crystal; space group; system; theory; remark; result; experiment
sinoite (Si2N2O); -; -; GW (G0W0 from PBE); -; theoretical Eg (direct) 6.952 eV; -
LaAlS3; I-4m2; at the lattice parameters of LaAlSe3; HSE06; -; theoretical band gap 0.9 eV; -
face-centered cubic Co; -; +1.5% [111] uniaxial strain; WC; -; average volume per atom 11 Å^3/atom; unstrained Co (Fm-3m): volume 11.17 Å³/atom (diffraction)
TiS2; P-3m1; under biaxial strain of +1.5% in the (0001) plane; LDA; -; "⟨vF⟩ 3.203 10⁵ m/s; strain-induced change in total energy 4.372 meV/atom; half-trace of the in-plane stress tensor (compression negative) 2.650 GPa"; -
ZrWO5; I4mm; -; r2SCAN; doubtful: it includes the strain energy of another functional's geometry; heat of formation -2.7 eV per atom; -
PtPdSi2; Pmc21; +3% shear deformation between [010] and [100]; PBE; -; "DOS within ~0.2 eV of EF 0.259 states/eV per atom; strain-induced change in total energy 3.187 meV/atom; tangential stress 2.262 GPa"; -
ordered AsTa0.5Nb0.5O4; Pm; -; SevenNet-0 (machine-learned potential); without LO-TO splitting; top zone-centre optical mode 728 cm-1; -
WC-type NbN; -; under biaxial strain of -2.4% in the (10-10) plane; PBE; -; lowest Γ-point phonon frequency excluding acoustic modes (imaginary reported as negative) 537.0 cm-1; -
TiP-type ZrAs; -; -; PET-OMat-S (machine-learned potential); -; "shear modulus (VRH average) 62.60 GPa; Hill-averaged Young's modulus 158.9 GPa; elastic stiffness constant C11 165.5 GPa; elastic stiffness constant C12 75.82 GPa; elastic stiffness constant C13 91.92 GPa; elastic stiffness constant C33 187.6 GPa"; -
Pb2HgSe3; P-3m1; -; PET-MAD-S 1.6 (machine-learned potential); without LO-TO splitting; top zone-centre optical mode 144 cm-1; -
ordered Ga0.5Sc0.5BN2; P3m1; at the lattice parameters of GaAlB2N4; rev-vdW-DF2; -; "average nearest-neighbor distance 1.721 Å; mean bond length between the Sc site and its 4 nearest neighbours 2.032 Å"; -
InScGaAlO6; R3; +0.75% [0001] uniaxial strain; PBEsol; -; me* 0.34 m0; -